Calculated properties

TiTaSe4 in Cmmm by RPBE (remark: doubtful: it includes the strain energy of another functional's geometry) => formation energy -0.69 eV/atom
HfTiN2 in P-6m2 by PET-OMat-S (machine-learned potential) => formation energy -1.69 eV/atom
HfSn5N8 in I-4 by PET-OMat-S (machine-learned potential) => shear modulus (Hill average) 39.28 GPa, Young's modulus (Hill average) 104.2 GPa, elastic constant C11 120.4 GPa, elastic constant C12 88.33 GPa, elastic constant C13 87.29 GPa, elastic constant C33 131.2 GPa
CoNiGeSi in Pmm2, +2.4% biaxial strain in the (010) plane, other dimensions held by DFT-PBEsol => mean distance to the nearest neighbour 2.396 Å, shortest distance from Ni to its first shell of neighbours 2.399 Å, longest distance from Ni to its first shell of neighbours 2.443 Å
Co4BC in I422, ferromagnetic by DFT-PBEsol => net magnetic moment 0.62 μB/atom
FeNi2O3 in P-3m1, +1.6% equibiaxial strain in (10-10) by DFT-PBEsol (remark: not the ground state) => lattice constant c 7.385 Å, density 6.687 g/cm³, mean distance to the nearest neighbour 2.058 Å, shortest distance from O to its first shell of neighbours 2.038 Å, longest distance from O to its first shell of neighbours 2.133 Å, strain normal to the (10-10) plane -2.117 %
trigonal Se in P3_221, at 4 gigapascals by PET-OMAD-S+D3(BJ) (machine-learned potential) => volume 20.8 Å³/atom; vs experiment: Se (P3121) at ambient pressure: volume 26.10 Å³/atom (diffraction)
LuZn3PAs2 in P-6m2 by DFT (LDA) => mean electron effective mass 0.09 m_e
MgCa2Zn2O5 in R3m by MACE-MPA-0 (machine-learned potential) => shear modulus (Hill average) 19.85 GPa, Young's modulus (Hill average) 55.48 GPa, elastic constant C11 134.5 GPa, elastic constant C12 70.32 GPa, elastic constant C13 57.69 GPa, elastic constant C33 169.8 GPa
VS2, sheet by DFT-PBEsol => work function 5.51 eV
Sn4S5Te2Se, atomically thin sheet by DFT-PBE => density of states within about 0.2 eV of the Fermi level 0.171 states/eV per atom
Cd4S3Te in P3m1, (0001) plane strained biaxially by -3.6%, remaining dimensions unchanged by PET-MAD-S 1.6 (machine-learned potential) (remark: without LO-TO splitting) => highest zone-center phonon frequency 320 cm-1
BaSrZr2O6 in Amm2, -1.5% [010] uniaxial strain by DFT-PBEsol => mean electron effective mass 0.50 m_e
V3Mn3Sn2 in Pm, -1% uniaxial strain along [010] by DFT-PBEsol => calculated band gap 0.00 eV
CsPt2Te3 in R-3m by BLYP => formation energy -0.61 eV/atom
Pb2HfTiO6 in P4mm, at 10 gigapascals by PW91 => volume 12.8 Å³/atom